| Compound | Space group | Case | Method | Result | measured |
|---|---|---|---|---|---|
| orthorhombic InI | Cmcm, No. 63 | two-dimensional crystal, 2 layers thick | rev-vdW-DF2 | cleaving energy 0.36 J/m2 | - |
| hexagonal HfN | P6₃/mmc, No. 194 | - | DFT-PBEsol | average volume per atom 11.3 Å3/atom | HfN (Fm-3m): volume 11.53 Å³/atom (diffraction) |
| orthorhombic AuK₃Si₃Ge | Pmn2₁, No. 31 | - | DFT-r2SCAN | average volume per atom 29.5 Å3/atom | - |
| hcp Hf | P6₃/mmc, No. 194 | (101̄0)-oriented surface, 13.7 Å thick film | DFT-PBE | work function Φ 3.99 eV | Hf (P63/mmc): work function 3.65 eV (polycrystal, preferred literature value) |
| hexagonal CuCo | P6̄m2, No. 187 | (112̄0)-oriented surface, 7.4 Å thick film | DFT-PBEsol | N(E) within ~0.2 eV of E_F 1.111 states/eV per atom; largest local magnetic moment (spin contribution) 1.789 Bohr magnetons | - |
| WAl4 | P1 | neutral Al vacancy (site 1 of 7), 30-atom cell, W-rich | DFT-r2SCAN | ΔE_f 3.00 eV | - |
| Ir4ZnAlB4 | C2/m | (110) surface, 5.7 Å film | PET-OMat-S (machine-learned potential) | surface formation energy 1.79 J/m2 | - |
| hexagonal-diamond Ge | P63/mmc | (11-20) surface, 4.0 Å film, hydrogen-capped | DFT-PBE | ionisation energy 5.39 eV | - |